Calculated properties

[rev-vdW-DF2] ordered TiSi0.5Ge0.5 (Pmmm): electronic density of states near the Fermi level (within about 0.2 eV) = 0.600 states/eV per atom
[WC] Mn6GaBi (P-6m2): electronic density of states near the Fermi level (within about 0.2 eV) = 0.963 states/eV per atom, spin polarization near E_F = 3.99 %, largest local magnetic moment (spin contribution) = 1.830 μ_B
[DFT-PBE] Ti3AlC (Pm-3m), at 2 GPa: electronic density of states near the Fermi level (within about 0.2 eV) = 0.571 states/eV per atom
[DFT (LDA)] A15 V3Co (remark: doubtful): electronic density of states near the Fermi level (within about 0.2 eV) = 0.804 states/eV per atom
[DFT-r2SCAN] TiHfCN (R3m), +3% strain along [0001], no Poisson relaxation: electronic density of states near the Fermi level (within about 0.2 eV) = 0.307 states/eV per atom, mean magnitude of the group velocity on the Fermi surface = 6.585 10⁵ m/s, E(ε) − E(0) = 15.15 meV/atom, uniaxial tensile stress (negative in compression) = 14.48 GPa
[PBE+D3(BJ)] CuCl2 (P-3m1): electronic density of states near the Fermi level (within about 0.2 eV) = 1.188 states/eV per atom, mean magnitude of the group velocity on the Fermi surface = 1.306 10⁵ m/s, spin polarization near E_F = -98.58 %, largest local magnetic moment (spin contribution) = 0.526 μ_B, energy relative to the P4/mmm phase = -189.4 meV/atom [observed: CuCl2 (C2/m): ordered moment 0.5 μB (for Cu, at 2 K, by neutron diffraction, on a powder)]
[DFT-PBE] MnTe (P63/mmc), +1.5% biaxial strain in the (11-20) plane (remark: doubtful): electronic density of states near the Fermi level (within about 0.2 eV) = 0.296 states/eV per atom
[LAK] RuNi3GeSi3 (Pm): electronic density of states near the Fermi level (within about 0.2 eV) = 0.222 states/eV per atom
[r2SCAN+rVV10] ordered FeSe0.25Te0.75 (P4mm): electronic density of states near the Fermi level (within about 0.2 eV) = 0.558 states/eV per atom, spin polarization near E_F = 32.07 %, largest local magnetic moment (spin contribution) = 2.559 μ_B
[rSCAN] bcc Ru: electronic density of states near the Fermi level (within about 0.2 eV) = 1.856 states/eV per atom, mean magnitude of the group velocity on the Fermi surface = 3.829 10⁵ m/s
[DFT-PBEsol] Hf2CSi (Pmc21): electronic density of states near the Fermi level (within about 0.2 eV) = 0.223 states/eV per atom
[DFT-r2SCAN] AgCuAl2 (Cm), +0.8% uniaxial strain parallel to [001]: electronic density of states near the Fermi level (within about 0.2 eV) = 0.307 states/eV per atom, mean magnitude of the group velocity on the Fermi surface = 10.26 10⁵ m/s
[DFT-PBEsol] Hf2Si3CGe4 (R3m) (remark: doubtful): electronic density of states near the Fermi level (within about 0.2 eV) = 0.452 states/eV per atom
[DFT-PBEsol] HfTiIr2Si4 (Pm), -3% uniaxial strain parallel to [010]: electronic density of states near the Fermi level (within about 0.2 eV) = 0.551 states/eV per atom, E(ε) − E(0) = 5.952 meV/atom, uniaxial tensile stress (negative in compression) = -4.044 GPa
[DFT-PBEsol] NbW3Se8, sheet, on the lattice of NbW3S8: electronic density of states near the Fermi level (within about 0.2 eV) = 0.432 states/eV per atom
[DFT-PBE] ordered CoSi0.5Ge0.5 (Pmc21), +0.8% uniaxial strain parallel to [100]: electronic density of states near the Fermi level (within about 0.2 eV) = 0.701 states/eV per atom, E(ε) − E(0) = 0.205 meV/atom, uniaxial tensile stress (negative in compression) = 0.746 GPa